AgK₂NbO₄ in I4̄
functional: MACE-MPA-0 (machine-learned potential)
remark: without LO-TO splitting
highest-frequency Γ mode without LO–TO splitting: 744 cm^-1

La₃Se₄Y in Pm3̄m
functional: PBEsol
cell volume per atom: 26 Å3/atom

FeLiO₆SnZr in R3
functional: mBJ
remark: not the ground state
magnetic moment: 0.5 μB/atom

wurtzite-derived Mg₂N₃P
functional: rMGGAC
theoretical bandgap: 4.7 eV
experiment: band gap = 5.3 eV (powder, N K-edge X-ray emission and absorption spectroscopy)

ordered Si₀.₇₅Ge₀.₂₅ in C2/m
functional: PBEsol
cell volume per atom: 21 Å3/atom

Mo₅W in Cmmm
functional: PBEsol
density of states N(E) averaged over approximately EF ± 0.2 eV: 0.601 states/eV per atom
unscreened plasma energy averaged over polarisation directions: 8.253 eV
orientation-averaged ρλ product: 6.460 10⁻¹⁶ Ω m²

ordered Cd₀.₅Zn₀.₅S₀.₇₅Te₀.₂₅ in R3m
functional: SG4
GH: 17.20 GPa
E_VRH: 47.00 GPa
elastic constant C11: 84.04 GPa
elastic constant C12: 43.49 GPa
elastic constant C13: 40.56 GPa
elastic constant C33: 112.2 GPa

Cu₇P in Fm3̄m
functional: PBEsol
bulk elastic modulus: 162 GPa

AgPd₅Se in P4/mmm
functional: PET-OMat-S (machine-learned potential)
elastic constant C44: 42.75 GPa
polycrystalline Poisson's ratio ν (Hill average): 0.373
vL (polycrystal): 4.171 km/s
S-wave velocity of the polycrystalline material: 1.880 km/s
Debye temperature from elastic constants: 247.4 K

Mg₂P₂Sr in P3̄m1
functional: MS2
heat of formation: -1.1 eV/atom

ordered In₀.₂₅Al₀.₇₅P₀.₇₅As₀.₂₅ in P3m1
functional: r2SCAN
heat of formation: -0.6 eV/atom

Ir₂Zn₃ in R3̄m
functional: r2SCAN
density ρ: 14.06 g cm⁻³
average distance from each atom to its closest neighbor: 2.580 angstrom
lattice parameter a: 4.207 angstrom
cell length c: 13.42 angstrom
mean distance d_avg of the 14 nearest atoms from the Ir site: 2.787 angstrom

Hg₂OTe in I4̄2d
functional: HSE06
cell volume per atom: 25 Å3/atom

CaCuTeF in P4/nmm, -1.5% biaxial strain in the (001) plane
functional: GW (G0W0 from HSE06)
theoretical bandgap: 3.0 eV

stannite copper cadmium germanium selenide in I4̄2m, +1.6% uniaxial deformation along [100]
functional: BEEF-vdW
ΔE vs. the undeformed cell: 0.678 meV/atom
σ (uniaxial, tension positive): 0.590 GPa

CaFH₂Rb in P4/mmm, +0.8% uniaxial deformation along [100]
functional: N12
ε(0): 13